Calculated properties

K4ZnP2 [R-3m, no. 166] | DFT (r2SCAN) (remark: without LO-TO splitting) | top zone-centre optical mode: 419 cm-1; vs measured: highest zone-centre phonon = 415 cm⁻¹ (powder, far-infrared absorption)
CaF2 [Fm-3m, no. 225] | DFT-PBEsol (remark: without LO-TO splitting) | top zone-centre optical mode: 320 cm-1; vs measured: highest zone-centre phonon = 323 cm⁻¹ (fluorite, single crystal, 300 K, Raman spectroscopy)
Pb2HfTiO6 [P2_1/c, no. 14] | DFT-PBEsol (remark: without LO-TO splitting) | top zone-centre optical mode: 807 cm-1
Sr2NbSnO6 [P4/mmm, no. 123] | MACE-MPA-0 (machine-learned potential) (remark: without LO-TO splitting) | top zone-centre optical mode: 607 cm-1
LiCaPb [P-6m2, no. 187] | DFT-PBEsol (remark: without LO-TO splitting) | top zone-centre optical mode: 340 cm-1
In2AlAs3 [P3m1, no. 156] | DFT (LDA) (remark: without LO-TO splitting) | top zone-centre optical mode: 355 cm-1
VTa2C3 [P-3m1] | MACE-MPA-0 (machine-learned potential) (remark: without LO-TO splitting) | top zone-centre optical mode: 695 cm-1
alpha-Ta2C, (0001)-plane biaxial strain: +1.2% | PET-MAD-S 1.6 (machine-learned potential) (remark: without LO-TO splitting) | top zone-centre optical mode: 615 cm-1